DFT results

formula	symmetry	case	experiment	theory	remark	result
MgCdZn2O4	Amm2	-	-	HSEsol	-	calculated Eg (direct) 2.135 eV
K2AlInTe4	I-42m	-	-	DFT (PBEsol)	-	directionally averaged hole effective mass (harmonic mean) 0.593 m₀; G_Hill 12.49 GPa; Hill-averaged Young's modulus 31.11 GPa; maximum zone-centre vibrational frequency of the computational cell 298.1 cm-1; ΔE_mix vs. I4/mcm KInTe2 and I4/mcm KAlTe2 2.552 meV atom⁻¹; Poisson's ratio (Hill) 0.245
CaMgO4	P2_1/c, no. 14	-	-	DFT (PBE)	-	directionally averaged hole effective mass (harmonic mean) 1.984 m₀
ordered Mg0.25Cd0.75O	Amm2, no. 38	(010)-oriented surface, 8.7 Å thick	-	DFT (PBEsol)	doubtful: the cells may differ in a second way, such as a distortion that only some of them made, so their differences needn't come from the stated change	ionization potential 5.4 eV
PtSn4	Ccce, no. 68	(110)-oriented surface, 11.2 Å thick	PtSn4 (orthorhombic PtSn4, Ccce): work function = 4.7 eV (film, (010) face, photoemission secondary electron cut-off)	r2SCAN meta-GGA	-	workfunction 4.2 eV
boron nitride (BN)	P-6m2, no. 187	2D sheet, 3 monolayers	BN (hexagonal (h-BN), P63/mmc): smallest direct gap = 6.45 eV (film, doped, 300 K, photocurrent excitation spectroscopy)	r2SCAN meta-GGA	-	calculated Eg (direct) 5.194 eV
fcc silver	-	(111)-oriented surface, 9.6 Å thick	-	SCC-DFTB (tight binding)	-	density of states within about 0.2 eV of the Fermi energy 0.358 states/eV per atom
TaWSi4	Cmmm	(010) surface, 4.0 Å film	-	r²SCAN+SOC	-	density of states within about 0.2 eV of the Fermi energy 0.942 states/eV per atom
NaGa4	I4/mmm, no. 139	(100)-oriented surface, 4.2 Å thick	-	r2SCAN meta-GGA	-	average nearest-neighbor distance 2.645 Å; slab thickness between the outermost nuclei 2.111 Å; smallest interatomic separation 2.470 Å
gamma-aluminum hydride	-	(010)-oriented surface, 3.7 Å thick	-	DFT (PBEsol)	-	slab thickness between the outermost nuclei 2.406 Å; smallest interatomic separation 1.596 Å
ordered In0.75Ga0.25Te	P3m1, no. 156	-	-	r²SCAN+rVV10	-	calculated widest DOS gap near the Fermi level EF 0.430 eV; calculated E_LUMO − E_HOMO 0.430 eV
PdNi	P-6m2, no. 187	(11-20)-oriented surface, 5.4 Å thick	-	DFT (PBE)	-	density of states within about 0.2 eV of the Fermi energy 1.719 states/eV per atom; electron spin polarization in an energy window around EF -77.29 %; largest atomic spin magnetic moment 0.974 Bohr magnetons
Sn2SiGeO8	Imm2	-	-	MACE-MPA-0+D3(BJ) (machine-learned potential)	-	Debye temperature derived from elastic moduli 586.9 K
CsCl-type LiPb	-	(110)-oriented surface, 12.4 Å thick	-	revPBE	-	density of states within about 0.2 eV of the Fermi energy 0.339 states/eV per atom
AlInP6O18	P1	-	-	mBJ	-	CBM effective mass 0.89 m₀
Ir4ZnAlB4	C2/m, no. 12	neutral H interstitial, 30-atom cell, μi = μi(pure element)	-	PW91	doubtful: it includes the strain energy of another functional's geometry	defect formation enthalpy ΔHf 1.1 eV
Pb3SeTe2	P-3m1, no. 164	(10-10)-oriented surface, 7.9 Å thick	-	HSE06@PBE	-	calculated Eg (direct) 1.142 eV
ordered Hf0.5Zr0.5Sn0.5Ge0.5O4	Pm, no. 6	-	-	DFT (PBEsol)	-	theoretical density 6.976 g/cm³; average nearest-neighbor distance 1.997 Å; unit-cell edge length a 4.711 Å; unit-cell parameter b 3.152 Å; c-axis length 9.442 Å; angle between the a and c axes of the conventional cell 90.70 degrees
YTaS6	Pm	-	-	SevenNet-0 (machine-learned potential)	doubtful: it includes the strain energy of another functional's geometry	enthalpy of formation -1.0 eV per atom
ordered InSe0.5S0.5	P-3m1, no. 164	neutral In self-interstitial, 32-atom cell, μi = μi(pure element)	-	revPBE+D3(BJ)	doubtful: it includes the strain energy of another functional's geometry	defect formation enthalpy ΔHf 1.2 eV
ordered MgSe0.4Te0.6	C2/m, no. 12	(100)-oriented surface, 13.7 Å thick	-	PBE0@PBE	-	ionization potential 6.0 eV
face-centered cubic nickel	-	(110)-oriented surface, 3.7 Å thick	Ni (Fm-3m): mean surface energy = 1.73 J/m²	DFT (PBEsol)	-	surface energy per unit area 2.7 J/m2
BaPtSi	-	(001) film, about 10 Å thick (on the ordered crystal's own axes), with Ge for the outermost Pt	-	DFT-LDA	-	workfunction 3.4 eV
CaZrO3	P3m1	-	CaZrO3 (Pm-3m): volume = 12.99 Å³/atom (diffraction)	DFT (PBE)	-	mean atomic volume 13 A^3/atom
orthorhombic cobalt ditelluride	Pnnm, no. 58	-	-	DFT (PBE)	-	electron spin polarization in an energy window around EF -5.98 %; largest atomic spin magnetic moment 0.624 Bohr magnetons
MnFeSSe	Pmm2, no. 25	2D sheet, 1L nanosheet	-	vdW-DF-cx	doubtful	net spin moment 0.4 μ_B/atom
BaZnBO3F	P-6	neutral F vacancy, 28-atom cell	-	DFT (PBE)	-	average displacement of first-nearest-neighbor atoms away from the defect site -0.541 Å; maximum host-atom displacement 0.541 Å
ordered Cd0.2Zn0.8Se	I-4m2, no. 119	(100)-oriented surface, 8.0 Å thick	Cd0.2Zn0.8Se (alloy, zincblende, F-43m): band gap = 2.37 eV (film, 300 K, spectroscopic ellipsometry)	PBEsol+D3(BJ)	-	calculated Eg (direct) 1.692 eV
In2Ga4As5Sb	P3m1, no. 156	neutral vacant As site (site 1 of 5), 36-atom supercell	-	DFT (PBE)	-	calculated E_LUMO − E_HOMO 0.000 eV
ordered In0.6Al0.4As	R3m, no. 160	-	-	r2SCAN meta-GGA	-	unit-cell edge length a 4.195 Å; c-axis length 51.49 Å
ScGe2SbTe5	P3m1, no. 156	Ge-site In (site 1 of 2), 1/8 substitution	-	SevenNet-0 (machine-learned potential)	doubtful: it includes the strain energy of another functional's geometry	ΔE_sub -0.3 eV
sodium chromate (Na2CrO4)	Cmcm, no. 63	neutral vacant Na site (4-fold site), 28-atom supercell	-	r²SCAN+rVV10	-	total spin magnetic moment of the cell 1 Bohr magnetons; largest atomic spin magnetic moment 0.087 Bohr magnetons